Calculated properties

Task: estimate the r2SCAN result for Na2Cr2SbS6 [C2/m].
Answer: valence band edge splitting ΔEv between spin channels 1.08 eV and spin splitting between the conduction band edges 1.27 eV

Q: What does r²SCAN+rVV10 give for Sn2BiSb2 [R-3m]?
A: The nearest-neighbour Sn–Sb distance is 3.01 Å and the nearest-neighbour Bi–Sb distance is 3.17 Å.

Task: estimate the r2SCAN result for Hf4Ru3Zn [Pmmm].
Answer: E_f -0.69 eV per atom

Task: estimate the r²SCAN+rVV10 shifted to the HSE06 gap result for KBr2F [P4/mmm].
Answer: refractive index perpendicular to the c axis at 589 nm 1.57 and index of refraction for c-polarized light (589 nm) 2.55

Q: What does r²SCAN+U give for MgFe(SeO4)2 [I-4m2]?
A: The bulk modulus B0 is 94 GPa.

Task: estimate the r2SCAN result for V3Cr3Ga2 [Pmm2].
Answer: d ln μ/d ln V of the magnetic moment μ 2.76

Task: estimate the r²SCAN+rVV10 shifted to the HSE06 gap result for KNa5Se3 [Cmcm].
Answer: threshold energy for direct absorption of 1 per micrometer 2.91 eV, calculated absorption threshold measured from the band-gap energy 0.05 eV, threshold energy for direct absorption of 10 per micrometer 3.77 eV, linear absorption coefficient (direct transitions, 589 nm) 0.00 per μm and ideal solar conversion efficiency of a 0.5 micron thick PV cell without phonon-assisted absorption 5.5 %

Measurements on AgCrSe2 (R3m) find a bulk modulus of 57.8 GPa (roughly, at room temperature, from ultrasonic speeds of sound).
Q: What does r2SCAN give for AgCrSe2 [R3m]?
A: The bulk modulus B0 is 71 GPa.

Task: estimate the r2SCAN result for BaAg2O4 [I4_1/a].
Answer: EFG Vzz (Ag) 2.69 ×10²¹ V/m², η of the EFG at Ag 0.83, EFG Vzz (Ba) 2.30 ×10²¹ V/m², η of the EFG at Ba 0.00, absolute value of eQV_zz/h at the barium nucleus 13.1 MHz and highest Ba NQR frequency 6.55 MHz

Q: What does r2SCAN give for HfNb2Pd [P4mm]?
A: The density of states at the Fermi level with spin-orbit coupling is 0.78 per eV per atom.

Q: What does r²SCAN+rVV10 give for C7H4Cl2N4 [P21/c]?
A: The number of electrons in occupied 3p states per Cl atom is 5.0 and the VBM-referenced center of mass of the occupied Cl 3p partial DOS is -2.84 eV.

Q: What does r²SCAN+rVV10 give for K3InI4 [Cmmm]?
A: The conduction-band effective mass along c is 0.33 m₀, the effective electron mass in the a direction is 0.82 m₀ and the electron effective mass along the b axis is 1.1 m₀.

Q: What does r2SCAN give for Y4N2Te2Se [C2/m]?
A: The calculated minimum vertical gap between the valence and conduction bands is 0.79 eV and the calculated band gap including spin-orbit coupling is 0.70 eV.

Q: What does r²SCAN+rVV10 give for Rb3TaTeSe3 [R3m]?
A: The E_f is -1.23 eV per atom.

Q: What does r2SCAN give for NbRhIrIn [I-4m2]?
A: The E_f is -0.49 eV per atom.

Q: What does HSE06 give for Mg2TiO4 [Pbam]?
A: The calculated bandgap is 4.24 eV.